crystal, space group, case, functional, remark, result, experiment
Fe6PtPdNi2, P4mm, "(110) surface, 3.7 Å film", HSEsol, -, calculated band gap 0.00 eV, -
LaBaTe2, "P4/mmm, no. 123", "neutral Ba-on-La antisite defect, 32 atoms per supercell, pure elements as reference", r²SCAN, -, defect formation enthalpy ΔH_f -0.79 eV, -
InLiSe2, "R-3m, no. 166", "(10-10) face, 5.6 Å thick layer", r²SCAN, -, calculated minimum direct band gap 0.913 eV, bulk InLiSe2 (Pna21): band gap = 2.85 eV
Ca4PdAu2Ag, R-3m, "neutral Ag vacancy, 32-atom cell, from the pure elements", LDA, doubtful: it includes the strain energy of another functional's geometry, defect formation enthalpy ΔH_f 0.79 eV, -
ZrCaO3, "R3c, no. 161", "(11-20) face, 5.6 Å thick layer", r²SCAN, -, average nearest-neighbor distance 2.061 angstrom; separation of the film's two opposite outermost atomic planes 4.640 angstrom; shortest interatomic distance d_min 1.945 angstrom, -
La2FeAlO6, I4/m, -, HSE, not the ground state, calculated band gap 3.58 eV, -
Pd3RhGe4, "Pm, no. 6", "neutral Pd self-interstitial, 32 atoms per supercell, pure elements as reference", r²SCAN, -, defect formation enthalpy ΔH_f 0.97 eV, -
NbMo4, Fmmm, "(010) surface, 9.0 Å film", GGA-PBEsol, -, work function φ 4.59 eV, -
Nb3Au, P4/mmm, "(110) surface, 11.9 Å film", r²SCAN, -, work function φ 4.42 eV, -
CuYSi, "P6_3/mmc, no. 194", -, r²SCAN+D3(BJ)-ATM, -, formation energy -0.76 eV/atom, -
CuLuAs2, "P4/nmm, no. 129", "(100) face, 3.8 Å thick layer", vdW-DF, doubtful, N(E) within ~0.2 eV of E_F 0.142 states/eV per atom, -
Pt5Rh, "Cmmm, no. 65", "(100) face, 5.8 Å thick layer", HSE, -, work function φ 5.67 eV, -
Sr2NiCu3Si2, P3m1, "(11-20) surface, 4.1 Å film", WC, doubtful: it includes the strain energy of another functional's geometry, surface energy σ 1.35 J m-2, -
Cu2RuTa, "I4/mmm, no. 139", -, GGA-PBEsol, -, K_0 227 GPa, -
InGaSeTe, -, "Pb substituting for In in a sheet, 1 in 9", r²SCAN, -, lattice parameter along the a axis 4.073 angstrom; separation of the outermost nuclei along the surface normal 5.262 angstrom; mean dopant-site bond length (CN = 4) 2.903 angstrom; relative change in area per atom 1.010 %, -
Pt5Cr3, "Cmmm, no. 65", -, LDA, -, N(E) within ~0.4 eV of E_F 1.318 states/eV per atom; electron spin polarization in an energy window around E_F 39.13 %; largest on-site spin moment 2.580 μB, -
GaIn3Pt2Ca2, "Cm, no. 8", "Ta at the Ca position (next to 3 Ga, 7 In and 3 Pt), 1 in every 8 substituted", r²SCAN, -, N(E) within ~0.4 eV of E_F 0.398 states/eV per atom, -
PdRuTi4, "P4/mmm, no. 123", "(110) face, 8.6 Å thick layer", OFR2, -, N(E) within ~0.2 eV of E_F 1.074 states/eV per atom, -
ordered GaSe0.75S0.25, "C2/m, no. 12", "two-dimensional crystal, 3-layer slab", PBEsol+D3(BJ), -, directionally averaged hole effective mass (harmonic mean) 3.085 m0, -
Zn2CdS3, "Cmc2_1, no. 36", -, MACE-MPA-0 (machine-learned potential), -, formation energy -0.75 eV/atom, -
GaIn4AsSb4, "I-4m2, no. 119", "(100) face, 9.0 Å thick layer", HSE, -, calculated minimum direct band gap 1.138 eV, -
geikielite (TiMgO3), "R-3, no. 148", "Br at the O position, 1 in every 24 substituted", r²SCANh, -, calculated maximum bandgap in the neighbourhood of the Fermi energy 2.876 eV; calculated HOMO-LUMO gap 1.704 eV; total magnetization of the cell 1 μB; largest on-site spin moment 0.392 μB, "undoped TiMgO3 (geikielite, R-3): band gap = 3.7 eV"
Bi2AuY, "P4/mmm, no. 123", "neutral Y-site vacancy, 32 atoms per supercell, pure elements as reference", PET-OMat-S (machine-learned potential), -, defect formation enthalpy ΔH_f 1.65 eV, -
Ga2SrSe2Te2, "Cccm, no. 66", "neutral Sr-on-Te antisite defect, 28 atoms per supercell, pure elements as reference", PET-OMat-S (machine-learned potential), -, defect formation enthalpy ΔH_f 0.75 eV, -
VScO4, "P2/c, no. 13", "neutral vanadium-on-Sc antisite defect, 48 atoms per supercell, pure elements as reference", GGA-PBEsol, -, defect formation enthalpy ΔH_f 3.84 eV, -
InNi6Ta, "P4/mmm, no. 123", "neutral In-on-Ta antisite defect, 32 atoms per supercell, pure elements as reference", BEEF-vdW, doubtful: it includes the strain energy of another functional's geometry, defect formation enthalpy ΔH_f 1.56 eV, -
Al3Pd2La, "P6/mmm, no. 191", -, r²SCAN, -, N(E) within ~0.4 eV of E_F 0.457 states/eV per atom, -
InAg4, "R-3m, no. 166", "(0001) face, 11.7 Å thick layer", r²SCAN+SOC, doubtful, N(E) within ~0.2 eV of E_F 0.367 states/eV per atom, -
Hg2Ag3CuSi2Se4Te4, "C2, no. 5", -, MACE-MPA-0+D3(BJ) (machine-learned potential), -, volume per atom 27.3 A^3/atom, -
CoLiNa2H6, "P-3m1, no. 164", "(11-20) face, 10.0 Å thick layer", HISS, -, calculated band gap 4.62 eV, -
delafossite GaCuO2, "R-3m, no. 166", "Hg at the Ga position, Hg doping level: 25%", LDA, -, calculated maximum bandgap in the neighbourhood of the Fermi energy 0.564 eV; calculated HOMO-LUMO gap 0.000 eV, "undoped GaCuO2 (R-3m): band gap = 2.55 eV (powder, optical absorption)"
Cu2Sb2S5, -, "Cd at the Sb position in a sheet, 1 in every 8 substituted", HSE, doubtful, work function φ 6.20 eV, -